Simulation summary

Calculations on Cu2PtSi (space group P1) with DFT-r2SCAN yield a ΔE_f of -0.3 eV per atom.
Calculations on CrCoSi2 (space group P2_1) with DFT-r2SCAN yield a ΔE_f of -0.3 eV per atom.
With DFT-r2SCAN, we obtain for CeTiGe2 (space group P2_1/c) a ΔE_f of -0.8 eV per atom.
Calculations on Fe2O3 (space group Pmma) with r2SCAN+U yield a ΔE_f of -1.6 eV per atom. Measurements on Fe2O3 (hematite, R-3c) find a formation enthalpy of -196.5 kcal/mol, or -1.704 eV/atom (298 K).
With DFT-r2SCAN, we obtain for BIBO (bismuth triborate) a ΔE_f of -2.3 eV per atom.
With DFT-PBEsol, we obtain for κ-Fe3AlC (space group Pm-3m) a ΔE_f of -0.2 eV per atom.
Calculations on Fe3RhO6 (space group Ia-3) with r2SCAN+U yield a ΔE_f of -1.5 eV per atom.
With DFT-r2SCAN, we obtain for SmMo2Fe10 (space group Immm) a ΔE_f of 0.1 eV per atom.
Calculations on Ru3O8 (space group P2_1/c) with DFT-r2SCAN yield a ΔE_f of -0.9 eV per atom.
With DFT-r2SCAN, we obtain for Re6MnB3 (space group P63mc) a ΔE_f of -0.3 eV per atom.
With DFT-r2SCAN, we obtain for Sc2NbO5 (space group P2_1/c) a ΔE_f of -3.4 eV per atom.
Calculations on YbYI5 (space group R3m) with r2SCAN+rVV10 yield a ΔE_f of -1.4 eV per atom.
With r2SCAN+rVV10, we obtain for CdAl3Sb5 (space group P3m1) a ΔE_f of -0.1 eV per atom.
Calculations on Ag2TiSnO6 (space group Pmmn) with r2SCAN+rVV10 yield a ΔE_f of -1.6 eV per atom.
With r2SCAN+rVV10, we obtain for SrSeS2 (space group P-42_1m) a ΔE_f of -1.2 eV per atom.
With r2SCAN+rVV10, we obtain for Ag2CuSbO4 (space group C2/m) a ΔE_f of -0.9 eV per atom.
With r2SCAN+U, we obtain for NaTi3RuV2O14 (space group Cm) a ΔE_f of -2.4 eV per atom.
With r2SCAN+U, we obtain for Co3AuO6 (space group C2/m) a ΔE_f of -0.9 eV per atom.
With DFT-r2SCAN, we obtain for AuInHfF6 (space group P-1) a ΔE_f of -3.1 eV per atom.
Calculations on Pd3C2 (space group Immm) with DFT-r2SCAN yield a ΔE_f of 0.9 eV per atom.
With r2SCAN+rVV10, we obtain for Sn2Sb2Te5 (space group P-3m1) a ΔE_f of -0.2 eV per atom.
With DFT-r2SCAN, we obtain for MnAlOsO6 (space group P-42_1m) a ΔE_f of -2.0 eV per atom.
Calculations on NaFeMoO5 (space group C2/c) with DFT-r2SCAN yield a ΔE_f of -2.0 eV per atom.
Calculations on HfNb2MoS2 (space group P4mm) with MS2 yield a ΔE_f of -0.8 eV per atom.
Calculations on BiIr2O7 (space group P2/c) with r2SCAN+rVV10 yield a ΔE_f of -0.9 eV per atom.
With DFT-r2SCAN, we obtain for Ge2WO5 (space group P-1) a ΔE_f of -1.8 eV per atom.
Calculations on FeCo2Pd3 (space group Cmmm) with DFT-r2SCAN yield a ΔE_f of 0.0 eV per atom.
Calculations on Th5AuSiAs3 (space group Imm2) with r2SCAN+rVV10 yield a ΔE_f of -1.2 eV per atom.
Calculations on Al5BiP4 (space group Pna2_1) with r2SCAN+rVV10 yield a ΔE_f of -0.5 eV per atom.
With DFT-r2SCAN, we obtain for Sc2Ge5 (space group Cmmm) a ΔE_f of -0.4 eV per atom.
With DFT-r2SCAN, we obtain for Na4WO5 (space group P-1) a ΔE_f of -2.2 eV per atom.
Calculations on Co2FeGe (space group Cmcm) with DFT-r2SCAN yield a ΔE_f of -0.2 eV per atom. In experiments on Co2FeGe (Fm-3m), the formation enthalpy is -46 kJ/mol (give or take 0.022, at 298 K, by direct synthesis calorimetry).